crystal & symmetry & system & method & remark & highest zone-center phonon [cm⁻¹] & observed \\
\hline
NbGaO$_{4}$ & #216 & - & BEEF-vdW & without LO-TO splitting & 989 & - \\
AlSBr & Pmn21 & on the lattice of GaSBr & BEEF-vdW & without LO-TO splitting & 462 & - \\
ordered Sn$_{0.2}$Ge$_{0.8}$Se$_{0.4}$Te$_{0.6}$ & #8 & - & PET-MAD-S 1.6 (machine-learned potential) & without LO-TO splitting & 193 & - \\
AgKCl$_{2}$ & #115 & - & r²SCAN & doubtful; without LO-TO splitting & 225 & - \\
NiCoHfSi$_{3}$ & #160 & - & PBEsol & without LO-TO splitting & 348 & - \\
FeNb$_{2}$ & #140 & - & PBEsol & without LO-TO splitting & 298 & - \\
Ca2AlGaNb2O10 & C2 & - & PBEsol & without LO-TO splitting & 888 & - \\
CuCa & #63 & - & LDA & without LO-TO splitting & 216 & - \\
ordered In$_{0.6}$Al$_{0.4}$P$_{0.4}$Sb$_{0.6}$ & #160 & (0001) plane strained biaxially by -3% & PBEsol & without LO-TO splitting & 424 & - \\
MnPd$_{5}$ & #65 & - & r²SCAN & without LO-TO splitting & 214 & - \\
InSBr & #156 & - & r2SCAN+D3(BJ) & without LO-TO splitting & 281 & - \\
Bi$_{2}$HgAgAs$_{2}$ & #6 & - & PBEsol & without LO-TO splitting & 150 & - \\
In$_{2}$Al$_{2}$AsBi$_{3}$ & #156 & - & PBEsol & without LO-TO splitting & 328 & - \\
GaPt$_{2}$TiSr & #119 & - & r²SCAN & without LO-TO splitting & 247 & - \\
Si$_{5}$C & #156 & pressure: 2 GPa & HSE06 & without LO-TO splitting & 766 & - \\
MgPb2SnS4 & C2/m & at 3 GPa & HSE06 & without LO-TO splitting & 265 & - \\
YInSc$_{2}$N$_{4}$ & #65 & - & PET-OMAD-S+D3(BJ) (machine-learned potential) & without LO-TO splitting & 643 & - \\
SnBa$_{2}$O$_{4}$ & #55 & with the lattice vectors of Ba$_{2}$PtO$_{4}$ & HSE06 & without LO-TO splitting & 610 & - \\
ordered In$_{0.4}$Ga$_{0.6}$P$_{0.8}$Sb$_{0.2}$ & #160 & +1.6% equibiaxial strain in (0001), other strain components zero & r²SCAN & without LO-TO splitting & 357 & - \\
LuLiTe$_{2}$ & #166 & - & PBEsol & without LO-TO splitting & 220 & - \\
Pb$_{2}$MgGe$_{2}$S$_{5}$ & #160 & - & PET-OMat-S (machine-learned potential) & without LO-TO splitting & 293 & - \\
AlAs & #136 & - & PBEsol & without LO-TO splitting & 373 & AlAs (zinc blende, F-43m): highest zone-centre phonon = 363 cm⁻¹ (Raman) \\
CuLaS$_{2}$ & #156 & sheared by +0.75% between the [0001] and [1-100] axes & PBEsol & without LO-TO splitting & 326 & - \\
CoB & #62 & (001) plane strained biaxially by +1.6% & HSE06 & without LO-TO splitting & 692 & - \\
PtAgNaH$_{6}$ & #149 & - & r²SCAN & without LO-TO splitting & 2076 & - \\
AlWO$_{4}$ & #65 & (001) plane strained biaxially by -1% & HSE06 & without LO-TO splitting & 927 & - \\
Sn$_{2}$HfO$_{6}$ & #162 & +1.2% uniaxial deformation along [0001] & PBEsol & without LO-TO splitting & 701 & - \\
Sn$_{2}$PbHgTe$_{4}$ & #10 & - & PBEsol & without LO-TO splitting & 118 & - \\
Ga$_{3}$PSb$_{2}$ & #156 & - & LDA & without LO-TO splitting & 350 & - \\
Pb$_{2}$Ru & #140 & pressure: 4.5 GPa & HSE06 & without LO-TO splitting & 206 & - \\
GaMn$_{2}$Ti & #225 & - & MACE-MPA-0 (machine-learned potential) & without LO-TO splitting & 246 & - \\
CO$_{2}$ & #166 & pressure: 6 GPa & HSE06+D3 & without LO-TO splitting & 2415 & CO2 (alpha-CO2 (cubic), Pa-3): highest zone-centre phonon = 2344 cm⁻¹ (film, 65 K, infrared transmission spectroscopy) \\